Calculated properties

With GGA-PBEsol, we obtain for In$_{2}$GaAl$_{3}$Sb$_{5}$As (Cm) a volume of 29.8 A^3/atom.
Calculations on AlGa$_{2}$Nb$_{3}$N$_{8}$ (Pm) with rev-vdW-DF2 yield a volume of 13.9 A^3/atom.
With GGA-PBEsol, we obtain for LiMoC2 (R-3m) a volume of 10.3 A^3/atom.
With PET-MAD-S 1.6 (machine-learned potential), we obtain for PbSiC$_{2}$ (R3m) a volume of 14.2 A^3/atom.
As measured, C (P63/mmc) has a volume of 8.82 Å³/atom (diffraction). With rVV10, we obtain for hexagonal graphite (C) a volume of 8.9 A^3/atom.
Calculations on BiSbSeTe2 (C2/m) with MACE-MPA-0+D3(BJ) (machine-learned potential) yield a volume of 31.1 A^3/atom.
Calculations on B27 TiSi with GGA-PBE yield a volume of 15.0 A^3/atom.
Calculations on ZrSnN$_{2}$Cl$_{2}$ (Pmm2) with r2SCAN+rVV10 yield a volume of 19.4 A^3/atom.
In experiments on CdO (Fm-3m), the volume is 12.94 Å³/atom (diffraction). Calculations on wurtzite CdO (P63mc) with r²SCAN yield a volume of 16.2 A^3/atom.
In experiments on Pt2Si (I4/mmm), the volume is 15.49 Å³/atom (diffraction). With GGA-PBEsol, we obtain for Pt$_{2}$Si (I4/mmm) a volume of 15.3 A^3/atom.
In the lab, TiO2 (P42/mnm) shows a volume of 10.39 Å³/atom (300 K, diffraction). Calculations on rutile TiO2 (P42/mnm) with Buckingham (force field) yield a volume of 10.1 A^3/atom.
With PBE+D4, we obtain for InGaPAs (I2$_{1}$2$_{1}$2$_{1}$) a volume of 24.0 A^3/atom.